In2TaTi3 (P4/mmm), at p = 5 GPa by DFT (PBEsol) → N(E) within ~0.2 eV of EF 0.682 states/eV per atom
YSc4GaN6 (P-3m1) by DFT (r2SCAN) → volumetric mass density 5.024 g/cm³, mean nearest-neighbour distance 2.253 angstrom, a 3.215 angstrom, cell length c 15.60 angstrom, avg. NN distance at the Ga site (6 neighbors) 2.196 angstrom
I6Pb2Sn (R-3m) by rVV10 → single-crystal elastic constant C13 12.36 GPa, single-crystal elastic constant C33 23.96 GPa, single-crystal elastic constant C44 8.20 GPa, Poisson's ratio from the Hill-averaged bulk and shear moduli 0.309
Au2SnGeAs2 (P1) by MACE-MPA-0 (machine-learned potential) → Voigt–Reuss–Hill shear modulus 15.28 GPa, Young's modulus E in the Hill approximation 41.18 GPa, Poisson's ratio from the Hill-averaged bulk and shear moduli 0.347, speed of sound (longitudinal, polycrystalline) 2.821 km s⁻¹, transverse acoustic velocity vT in polycrystalline form 1.364 km s⁻¹, Debye temperature from elastic wave velocities 156.6 K
Cu2S3SeSiSr (P1), (001) biaxial strain, ε = -0.8% by DFT (r2SCAN) → ΔE vs. the undeformed cell 1.129 meV/atom, direction-averaged in-plane stress σip (positive for tension) -1.052 GPa
AsLa4PSb2 (P2/m) by DFT (r2SCAN) → E_form -1.66 eV per atom
AuIrS2 (R-3m) by PET-OMAD-S+D3(BJ) (machine-learned potential) → wavenumber of the lowest-lying optical phonon at the Brillouin zone centre (negative if imaginary) 87.84 1/cm
Pt2SSe5Zr (P3m1), uniaxial strain ε = +1.5% along [0001] by HSE06+D3(BJ) → atomic volume 20.5 Å³ per atom
Br6Na2PTl (R-3) by DFT (PBEsol) → single-crystal elastic constant C13 8.12 GPa, single-crystal elastic constant C33 16.62 GPa, single-crystal elastic constant C44 7.54 GPa, Poisson's ratio from the Hill-averaged bulk and shear moduli 0.271, speed of sound (longitudinal, polycrystalline) 2.445 km s⁻¹, transverse acoustic velocity vT in polycrystalline form 1.371 km s⁻¹
D019 InTi3 by DFT (r2SCAN) → wavenumber of the lowest-lying optical phonon at the Brillouin zone centre (negative if imaginary) 90.48 1/cm
TiIrCo2 (P4/mmm) by HSE12s → N(E) within ~0.2 eV of EF 0.497 states/eV per atom, average band velocity magnitude at EF 4.642 10⁵ m/s
LaSe6Y3 (Fdd2) by DFT (PBEsol) → mh* (harmonic average over directions) 0.531 mₑ, Voigt–Reuss–Hill shear modulus 23.62 GPa, Young's modulus E in the Hill approximation 59.27 GPa, largest normal-mode wavenumber at the simulation cell's Brillouin-zone center 225.1 1/cm, energy relative to the composition-weighted average of La2Se3 and Y2Se3 in their Fddd forms 17.34 meV/atom, Poisson's ratio from the Hill-averaged bulk and shear moduli 0.255
Pb2CdSSe2 (Imm2) by hybrid DFT (HSE06) (remark: doubtful) → mh* (harmonic average over directions) 0.298 mₑ
chalcopyrite silver aluminum disulfide, +2% [001] uniaxial strain, lateral dimensions fixed by DFT (r2SCAN) → theoretical VBM–CBM gap 2.44 eV; vs observed: unstrained AgAlS2 (I-42d): band gap 3.19 eV (single crystal, 300 K, thermoreflectance)
ordered Sn0.25Ge0.125Si0.625 (P3m1), (0001) biaxial strain, ε = -0.8% by hybrid DFT (HSE06) (remark: doubtful) → theoretical VBM–CBM gap 0.31 eV
LaCo2Al (R-3m) by mBEEF → atomic volume 19.4 Å³ per atom
Mo2TaZr (Fm-3m) by MACE-MPA-0 (machine-learned potential) → Voigt–Reuss–Hill shear modulus 35.45 GPa, Young's modulus E in the Hill approximation 100.8 GPa, single-crystal elastic constant C11 349.4 GPa, single-crystal elastic constant C12 145.7 GPa, single-crystal elastic constant C44 14.19 GPa, Poisson's ratio from the Hill-averaged bulk and shear moduli 0.421
As4O2S3Se (P1) by HISS (remark: doubtful: it includes the strain energy of another functional's geometry) → energy relative to the composition-weighted average of As2OS2 and As2OSe2 in their P1 forms 5.999 meV/atom
BrCaNSr (R-3m) by DD-PBE0 → theoretical lowest direct bandgap 3.721 eV
ordered Cd0.375Zn0.625S (P3m1) by DFT (r2SCAN) → mh* (harmonic average over directions) 0.621 mₑ
Ba3P2 (P-3m1) by DFT (PBEsol) → atomic volume 34.0 Å³ per atom
Ag7Sn (Fm-3m) by hybrid DFT (HSE06) → N(E) within ~0.2 eV of EF 0.254 states/eV per atom
Al2BRh6 (Fm-3m) by rev-vdW-DF2 → N(E) within ~0.2 eV of EF 0.734 states/eV per atom
CdI2O2Pb2 (C2/m) by evGW0@r²SCAN → theoretical lowest direct bandgap 3.285 eV